Calculated properties

A neutral Ga-on-Li antisite (site 2 of 2) in Li3AlGa2O6 in C2/m (36-atom cell) was studied in PBEsol+D3, where its calculated widest band gap in the vicinity of the Fermi level equals 3.023 eV and its calculated HOMO-LUMO gap equals 1.536 eV.
Within DFT-HSE06, an In-on-Cd substitution (In_Cd) in Cd2 Hg1 Mg1 Te4 in Amm2, No. 38 (1 in 8) is found to have a calculated widest band gap in the vicinity of the Fermi level of 0.960 eV and a calculated HOMO-LUMO gap of 0.000 eV.
Within DFT-HSE06, a Hf-on-Ba substitution (Hf_Ba) (4-fold site) in palmierite-type Ba3Nb2O8 (1 in 6) is found to have a calculated widest band gap in the vicinity of the Fermi level of 3.395 eV, a calculated HOMO-LUMO gap of 0.647 eV, a total spin moment m_s of the cell of 1.998 Bohr magnetons and a largest local magnetic moment (spin contribution) of 1.315 Bohr magnetons.
Within GW (G0W0 from r²SCAN), beryllium diphosphide in C2/c, No. 15 is found to have a calculated widest band gap in the vicinity of the Fermi level of 1.558 eV and a calculated HOMO-LUMO gap of 1.558 eV.
Neutral antisite In on the Ag sublattice (In_Ag) (site 1 of 4) in Ag3 Ga1 In2 Se6 in C2, No. 5 (24-atom cell) was studied in DFT-HSE06, where its calculated widest band gap in the vicinity of the Fermi level equals 0.780 eV and its calculated HOMO-LUMO gap equals 0.780 eV.
Within HSE06@PBE, a 2D sheet of S4 Se2 Sn3 is found to have a calculated widest band gap in the vicinity of the Fermi level of 1.781 eV and a calculated HOMO-LUMO gap of 1.781 eV.
Cs2 F4 O2 Os1 in C2/m, No. 12 was studied in SOGGA11-X (remark: doubtful), where its calculated widest band gap in the vicinity of the Fermi level equals 5.650 eV.
Within DFT-PBEsol, a Sc-on-Zr substitution (Sc_Zr) in Br6 Tl2 Zr1 in R-3, No. 148 (1 in 4) is found to have a calculated widest band gap in the vicinity of the Fermi level of 2.388 eV and a calculated HOMO-LUMO gap of 0.000 eV.
In the lab, undoped AgF (phase not stated) shows a band gap of 2.8 eV (single crystal, indirect). Within DFT-HSE06, Cd substituting for Ag in AgF in P63/mmc (1 in 18) is found to have a calculated widest band gap in the vicinity of the Fermi level of 1.285 eV and a calculated HOMO-LUMO gap of 0.000 eV.
Measurements on undoped YNbO4 (monoclinic fergusonite, C2/c) find a band gap of 4.56 eV (powder, 300 K, diffuse reflectance). A Sb-on-Y substitution (Sb_Y) in fergusonite yttrium orthoniobate in C2/c, No. 15 (1 in 4) was studied in DFT-HSE06, where its calculated widest band gap in the vicinity of the Fermi level equals 3.544 eV and its calculated HOMO-LUMO gap equals 3.544 eV.
Measurements on AgCuS (room-temperature orthorhombic (beta), Cmc21) find a band gap of 0.9 eV (optical diffuse reflectance). Within DFT-HSE06, copper silver sulfide in Cmcm, No. 63 is found to have a calculated widest band gap in the vicinity of the Fermi level of 1.228 eV and a calculated HOMO-LUMO gap of 1.228 eV.
An I-on-Br substitution (I_Br) (site 2 of 2) in Br2 Ca1 H2 O2 Pb1 in Cm, No. 8 (1 in 8) was studied in DFT-HSE06, where its calculated widest band gap in the vicinity of the Fermi level equals 3.959 eV and its calculated HOMO-LUMO gap equals 3.959 eV.
Within DFT-HSE06, a Te-on-As substitution (Te_As) in Al1 As2 Ga3 P2 in P-4m2, No. 115 (1 in 8) is found to have a calculated widest band gap in the vicinity of the Fermi level of 1.758 eV and a calculated HOMO-LUMO gap of 0.000 eV.
Within PBEsol0, At4 Au2 Zn1 in P-42m, No. 111 is found to have a calculated widest band gap in the vicinity of the Fermi level of 1.614 eV and a calculated HOMO-LUMO gap of 1.614 eV.
In the lab, Mo2S3Se (alloy, P63/mmc) shows an optical gap of 1.79 eV (1 layer, photoluminescence). Within HSEsol, a neutral Se vacancy (site 1 of 2) in Mo2S3Se in R3m (36-atom cell) is found to have a calculated widest band gap in the vicinity of the Fermi level of 0.637 eV and a calculated HOMO-LUMO gap of 0.637 eV.
Within DD-PBE0, yttrium monoaluminate perovskite is found to have a calculated widest band gap in the vicinity of the Fermi level of 8.314 eV and a calculated HOMO-LUMO gap of 8.314 eV.
Within DFT-r2SCAN, the neutral O vacancy (V_O) in Ac1 Cu1 O6 Te1 in P312, No. 149 (27-atom cell) (remark: doubtful) is found to have a calculated widest band gap in the vicinity of the Fermi level of 0.942 eV.
Within HSEsol, Mo1 S1 Te3 W1 in Cm, No. 8 is found to have a calculated widest band gap in the vicinity of the Fermi level of 0.594 eV and a calculated HOMO-LUMO gap of 0.594 eV.
In the lab, undoped PbSe0.5Te0.5 (alloy, Fm-3m) shows a band gap of 0.3 eV (300 K, optical gap). A Bi-on-Te substitution (Bi_Te) (site 3 of 3) in ordered PbSe0.5Te0.5 in Pm, No. 6 (1 in 6) was studied in DFT-HSE06, where its calculated widest band gap in the vicinity of the Fermi level equals 0.522 eV and its calculated HOMO-LUMO gap equals 0.000 eV.
Experimentally, Sc2MnS4 (Fd-3m) has an ordered moment of 5.27 μB (cubic spinel, single crystal, for Mn, 1.38 K, single-crystal neutron diffraction refinement). Within B1WC, thiospinel Sc2MnS4 (remark: not the ground state) is found to have a calculated widest band gap in the vicinity of the Fermi level of 1.780 eV, a calculated HOMO-LUMO gap of 1.780 eV and a largest local magnetic moment (spin contribution) of 4.405 Bohr magnetons.
A N-on-O substitution (N_O) (site 1 of 6) in Cd1 Hg2 O6 Se1 in P-1, No. 2 (1 in 24) was studied in DFT-PBEsol (remark: doubtful), where its calculated widest band gap in the vicinity of the Fermi level equals 0.719 eV.
Within HISS, neutral antisite Ti on the Mn sublattice (Ti_Mn) in Mn1 O4 Ti1 in Cccm, No. 66 (36-atom cell) is found to have a calculated widest band gap in the vicinity of the Fermi level of 3.914 eV, a calculated HOMO-LUMO gap of 3.914 eV, a total spin moment m_s of the cell of 15 Bohr magnetons and a largest local magnetic moment (spin contribution) of 2.768 Bohr magnetons.
Within B1WC, Al3 As1 Ga1 Sb3 in P3m1, No. 156 (remark: doubtful: the run may have ended in a false, metastable or unconverged electronic or spin state) is found to have a calculated widest band gap in the vicinity of the Fermi level of 0.515 eV and a calculated HOMO-LUMO gap of 0.515 eV.
Al1 Ga2 N5 Sc2 in R3m, No. 160 was studied in DFT-PBEsol, where its calculated widest band gap in the vicinity of the Fermi level equals 1.318 eV and its calculated HOMO-LUMO gap equals 1.318 eV.